First-principles data

At the DFT-LDA level, tetragonal LaAgPbSb (P4/nmm) (+1.5% biaxial strain in the (110) plane) shows an atomic volume of 26 Å³/atom. At the PET-OMat-S (machine-learned potential) level, Ni2GeSi (Pmn21) (+1.2% uniaxial strain along [001]) shows an atomic volume of 13 Å³/atom. According to PET-OMat-S (machine-learned potential), monoclinic K2MgHfO4 (C2/m) (+1% uniaxial strain along [001]) has an atomic volume of 14 Å³/atom. At the GGA-PBE level, CaF2-type CoSi2 shows an atomic volume of 13 Å³/atom. As measured, it has a volume of 12.87 Å³/atom (diffraction). According to PET-OMat-S (machine-learned potential), orthorhombic Cu3Mn (Pmmm) (+3% biaxial strain in the (001) plane) (remark: doubtful: it relaxed to a cell whose proportions differ from the given one's by over 8%) has an atomic volume of 13 Å³/atom. According to GGA-PBEsol, Au3CuSn2 (Immm) (remark: doubtful: it relaxed to a cell whose proportions differ from the given one's by over 8%) has an atomic volume of 19 Å³/atom. At the SevenNet-l3i5+D3(BJ) (machine-learned potential) level, marcasite-type FeSe2 (Pnnm) shows an atomic volume of 16 Å³/atom. When it is measured, the volume is 16.61 Å³/atom (diffraction). According to GFN1-xTB (tight binding), rutile (TiO2) (+1.5% biaxial strain in the (001) plane) has an atomic volume of 9 Å³/atom. In the lab, unstrained TiO2 (P42/mnm) shows a volume of 10.38 Å³/atom (diffraction). According to GGA-PBEsol, orthorhombic Li3Ag3Sn2 (Pmm2) (+2% biaxial strain in the (001) plane) has an atomic volume of 18 Å³/atom. At the GGA-PBEsol level, tetragonal HfZn2Ge (P4/mmm) shows an atomic volume of 16 Å³/atom. At the PET-MAD-S 1.6 (machine-learned potential) level, rhombohedral In5Al2N7 (R-3m) shows an atomic volume of 11 Å³/atom. At the GGA-PBE level, hexagonal close-packed Ni shows an atomic volume of 11 Å³/atom. In the lab, Ni (Fm-3m) shows a volume of 10.94 Å³/atom (293 K, diffraction). At the GGA-PBE level, rhombohedral ScBi2GaO6 (R3) (-0.5% uniaxial strain along [0001]) shows an atomic volume of 13 Å³/atom. According to GGA-PBEsol, rhombohedral CoZnTe2 (R3m) has an atomic volume of 25 Å³/atom. According to GGA-PBE, hexagonal Zn4InScO7 (P63/mmc) has an atomic volume of 13 Å³/atom. According to PBE+D3(BJ), In2B4N3P3 (Amm2) (at 4 GPa) has an atomic volume of 14 Å³/atom. At the GFN1-xTB (tight binding) level, rhombohedral ordered GaP0.6As0.4 (R3m) shows an atomic volume of 23 Å³/atom. At the MACE-MPA-0+D3(BJ) (machine-learned potential) level, orthorhombic Cu2WS2Se2 (Fmm2) shows an atomic volume of 22 Å³/atom. According to PET-OMat-S+D3(BJ) (machine-learned potential), orthorhombic PbBiO2Cl (Cmcm) has an atomic volume of 20 Å³/atom. As measured, it has a volume of 19.49 Å³/atom (diffraction). According to GGA-PBE, rhombohedral CrCoO3 (R3c) (remark: not the ground state) has an atomic volume of 9 Å³/atom. At the SevenNet-l3i5 (machine-learned potential) level, monoclinic ScIn2AlN4 (Cm) shows an atomic volume of 14 Å³/atom. At the DFT-LDA level, orthorhombic HCoSe2 (Cmcm) shows an atomic volume of 16 Å³/atom. According to GGA-PBEsol, BaSrMo2O6 (P4/mmm) has an atomic volume of 13 Å³/atom. According to PET-OMAD-S (machine-learned potential), cubic ZrN (Fm-3m) (at 10 GPa) has an atomic volume of 11 Å³/atom. When ZrN (Fm-3m) at ambient pressure is measured, the volume is 11.99 Å³/atom (diffraction).